- Ba2BiTaO6 [No. 25], -3% uniaxial strain along [010]: WC calculated lowest direct band-gap energy E_dir 2.356 eV [lab value: Ba2BiTaO6 (R-3): band gap 3.2 eV (film, 40 nm, optical absorption)]
- C4H3Cl2NS [No. 14], at 1.5 GPa: RS-DDH calculated lowest direct band-gap energy E_dir 5.367 eV
- C18H8N4O2 [No. 14], at 2 GPa: LAK calculated lowest direct band-gap energy E_dir 1.516 eV
- Cs2UO4 [No. 139]: r2SCANh calculated lowest direct band-gap energy E_dir 3.166 eV
- Cd2Hg4S3Se3 [No. 8], -2.4% biaxial strain in the (100) plane: HSE12 calculated lowest direct band-gap energy E_dir 0.812 eV
- ScGe2InTe5 [No. 156], on the lattice of ScGe2BiTe5: MN12-SX calculated lowest direct band-gap energy E_dir 1.047 eV
- InGa6Sb4As3 [No. 160]: r2SCAN50 calculated lowest direct band-gap energy E_dir 1.307 eV
- KVN2 [No. 227], on the lattice of RbVN2: hybrid DFT (HSE06) calculated lowest direct band-gap energy E_dir 1.308 eV
- Na2PdBr6 [R-3]: HSE06+D3(BJ) calculated lowest direct band-gap energy E_dir 2.063 eV, directional harmonic mean hole mass ⟨1/mh*⟩⁻¹ 0.720 m_0
- ZnSiP2 [Aem2]: B1WC calculated lowest direct band-gap energy E_dir 1.045 eV [lab value: ZnSiP2 (chalcopyrite, I-42d): smallest direct gap 2.98 eV (A transition, pseudodirect material)]
- ordered AlSb0.875As0.125 [No. 42]: DFT (r2SCAN) calculated lowest direct band-gap energy E_dir 1.431 eV
- Cs4Rb4ZnHgBi4 [C2/m]: DFT (r2SCAN) calculated lowest direct band-gap energy E_dir 0.712 eV
- InGa2BN4 [No. 115]: WC calculated lowest direct band-gap energy E_dir 1.179 eV
- GeC [No. 194]: HSEsol calculated lowest direct band-gap energy E_dir 1.133 eV
- cotunnite-type SnCl2 [Pnma]: hybrid DFT (HSE06) calculated lowest direct band-gap energy E_dir 3.481 eV [lab value: band gap 3.9 eV]
- ferroelectric LiNbO3: HSE06@PBE calculated lowest direct band-gap energy E_dir 5.483 eV [lab value: smallest direct gap 4.0 eV (single crystal, 298 K, direct transition)]